Simulation summary

Compound & Symmetry & Theory & Remark & Result & measured \\
\hline
K$_2$ReH$_9$ & P-62m & HSE06, corrected for spin-orbit coupling & - & theoretical minimum vertical gap between the valence and conduction bands 6.43 eV & - \\
MnSn$_2$ & I4/mcm & AM05 & - & volume per atom 19 Å³ per atom & volume = 19.94 Å³/atom (157 K, diffraction) \\
Ba$_4$Ru$_3$O$_{10}$ & Cmce & PBE & - & spin moment at the Ru site 0.81 Bohr magnetons & ordered moment = 1 μB (for Ru, neutron powder diffraction) \\
cubic perovskite KMgF$_3$ & - & rev-vdW-DF2 & - & cell parameter a 4.011 Å & a = 3.99 Å (cubic perovskite) \\
Tl$_2$CdSnSe$_4$ & I-42m & AM05 & - & theoretical minimum vertical gap between the valence and conduction bands 0.55 eV & band gap = 1.32 eV (300 K, optical absorption) \\
calomel (HgCl) & - & rVV10 & without LO-TO splitting & highest optical phonon frequency at Γ 244 cm-1 & highest zone-centre phonon = 270 cm⁻¹ (A1g symmetric Hg-Cl stretch, Raman) \\
LuNi$_2$B$_2$C & I4/mmm & revPBE+D3 & - & longitudinal sound velocity 5.92 km/s; transverse sound velocity 3.01 km/s; Debye temp. 454 K & Debye temperature = 360 K (calorimetric, specific heat) \\
Heusler Co$_2$TiSn & Fm-3m & LAK & - & spin moment at the Co site 1.49 Bohr magnetons; spin moment at the Ti site 0.52 Bohr magnetons & ordered moment = 1.03 μB (for Co, Moment per Co) \\
half-Heusler TiNiSn & - & vdW-DF2 & - & C$_{33}$ 174 GPa; C$_{44}$ 53.5 GPa; C$_{66}$ 53.5 GPa & - \\
MAX-phase V$_2$GeC & - & LDA & without LO-TO splitting & highest optical phonon frequency at Γ 713 cm-1 & - \\
C & Fd-3m & r2SCAN-L & - & cell parameter a 3.564 Å & a = 3.57 Å (diamond) \\
chalcopyrite MnGeP$_2$ & - & PBE0 & in its own antiferromagnetic order & magnetic moment 0.0 Bohr magnetons per atom & - \\
CeIr$_2$ & Fd-3m & vdW-DF2 & - & magnetic moment 0.0 Bohr magnetons per atom & - \\
CeCoIn$_5$ & P4/mmm & r2SCAN0 & - & cell parameter a 4.726 Å; lattice parameter c 7.487 Å & a = 4.613, c = 7.551 Å (tetragonal) \\
monoclinic Cu$_2$GeS$_3$ & Cc & optB88-vdW & - & C$_{33}$ 124 GPa; C$_{44}$ 26.1 GPa; C$_{66}$ 36.8 GPa & - \\
Heusler Fe$_2$VSn & - & r2SCANh & - & spin moment at the Fe site 2.60 Bohr magnetons; spin moment at the V site 0.00 Bohr magnetons & - \\
Au & - & HSE06 & - & Debye temp. 146 K & Debye temperature = 162 K (fcc) \\
cubic BAs & - & LDA & - & cell parameter a 4.732 Å & a = 4.777 Å \\
cubic SrF2 & Fm-3m & revPBE & - & high-frequency dielectric constant 2.17 & electronic permittivity = 2.07 (fluorite) \\
orthorhombic Ag$_8$SnSe$_6$ & - & r2SCAN+D4 & it relaxed far from the starting structure & ΔE$_f$ -0.2 eV/atom & formation enthalpy = -320.4 kJ/mol (298 K, EMF) \\
perovskite BaSnO$_3$ & - & revPBE & of the electrons alone, at long wavelengths & optical refractive index 2.33; birefringence 0.000 & refractive index = 2.09 (cubic perovskite, single crystal, at 600 nm) \\
Ba$_2$InSbSe$_5$ & Cmc2$_1$ & HSE06 & - & cell parameter a 4.302 Å; length of lattice vector b 19.223 Å; lattice parameter c 13.265 Å & a = 4.305, b = 18.968, c = 13.034 Å (153 K, diffraction, on the paper's own axes) \\
TmPO4 & I41/amd & PBEsol & the highest polar mode's & zone-centre transverse optical phonon frequency 1045 cm-1 & - \\
HoIr & Pm-3m & PBEsol & - & volume per atom 19 Å³ per atom & volume = 19.36 Å³/atom (diffraction) \\